In2S3 (R-3c), Pt incorporated on the In sublattice, 1 of 12 replaced
functional: r²SCAN
lattice constant a: 6.573 Å
lattice constant c: 17.64 Å
mean distance from the doped site to its 6 nearest neighbours: 2.452 Å
change in volume per atom: -1.382 %

LuPo (Fm-3m)
functional: r²SCAN
lattice constant a: 6.212 Å
experiment: a = 6.159 Å (diffraction)

Ag2BiO3 (Pc)
functional: PBEsol
lattice constant a: 6.041 Å
lattice constant b: 6.246 Å
lattice constant c: 11.29 Å
density: 8.722 g/cm³
mean distance to the nearest neighbour: 2.130 Å
β of the conventional cell: 122.3 °
experiment: a = 5.955, b = 6.31 Å (diffraction, on the paper's own axes)

Bi2S2Te (R3m)
functional: r2SCAN+D3(BJ)
lattice constant a: 4.133 Å
lattice constant c: 29.16 Å

KO (Cmce)
functional: HSE06
lattice constant a: 6.729 Å
lattice constant b: 6.994 Å
lattice constant c: 6.494 Å
density: 2.395 g/cm³
mean distance to the nearest neighbour: 2.080 Å
shortest distance between two atoms: 1.483 Å
experiment: a = 6.736, b = 7.001, c = 6.479 Å (diffraction, on the paper's own axes), density 2.4 g/cm³

AlCu4Ca2Ge3 (P-4m2)
functional: r²SCAN
lattice constant a: 4.037 Å
lattice constant c: 10.48 Å

Au4Mg5Ge (P4/mmm)
functional: r²SCAN
lattice constant a: 3.246 Å
lattice constant c: 16.89 Å

InGeTe3 (R-3)
functional: HSE06+D3
lattice constant a: 7.119 Å
lattice constant c: 21.87 Å
density: 5.919 g/cm³
mean distance to the nearest neighbour: 2.624 Å
mean spacing of the layers: 7.290 Å
experiment: a = 7.086, c = 21.206 Å (single crystal)

Sn4AgAu (C2/m), As incorporated on the Sn sublattice, 1 of 16 replaced
functional: r²SCAN
lattice constant a: 6.847 Å
lattice constant b: 6.646 Å
lattice constant c: 6.711 Å
mean distance from the doped site to its 10 nearest neighbours: 3.214 Å
change in volume per atom: -0.768 %

chalcopyrite GaCuS2 (I-42d), Ti incorporated on the Ga sublattice, Ti doping level: 10%
functional: HSE06
lattice constant a: 5.359 Å
lattice constant c: 10.62 Å
mean distance from the doped site to its 4 nearest neighbours: 2.359 Å
change in volume per atom: 0.590 %

Ga4Ni2Ca3 (C2/m)
functional: r²SCAN
lattice constant a: 10.74 Å
lattice constant b: 4.280 Å
lattice constant c: 8.166 Å
density: 4.699 g/cm³
mean distance to the nearest neighbour: 2.606 Å
β of the conventional cell: 103.5 °

AlInIr6 (P4/mmm), Pd incorporated on the Ir sublattice (next to 4 In and 8 Ir), 1 of 24 replaced
functional: r²SCAN
lattice constant a: 3.897 Å
lattice constant c: 7.784 Å
mean distance from the doped site to its 12 nearest neighbours: 2.804 Å
change in volume per atom: 0.126 %

Pd6CrV (P4/mmm), Ag incorporated on the Pd sublattice (next to 4 Cr and 8 Pd), 1 of 24 replaced
functional: PBEsol
lattice constant a: 3.855 Å
lattice constant c: 7.656 Å
mean distance from the doped site to its 12 nearest neighbours: 2.763 Å
change in volume per atom: 0.550 %

DyAgCu4 (F-43m), Fe substituting for Cu, 1 in 16
functional: PBEsol
lattice constant a: 7.029 Å
mean distance from the doped site to its 6 nearest neighbours: 2.478 Å
change in volume per atom: -0.021 %

SnCdPSb (I2_12_12_1), Ga incorporated on the Sn sublattice, 1 of 8 replaced
functional: r²SCAN
lattice constant a: 6.113 Å
lattice constant b: 6.229 Å
lattice constant c: 12.38 Å
mean distance from the doped site to its 4 nearest neighbours: 2.533 Å
change in volume per atom: -1.593 %

TiHfGe (P31m)
functional: r²SCAN
lattice constant a: 7.051 Å
lattice constant c: 3.691 Å